europium(III) tungstate (C2/c, no. 15)
functional: DFT-PBEsol
cell volume per atom: 13.9 Å^3/atom
observed: volume 13.89 Å³/atom (diffraction)

Th3P4-type Nd₃Te₄
functional: revPBE
cell volume per atom: 31.8 Å^3/atom
observed: volume 29.95 Å³/atom (diffraction)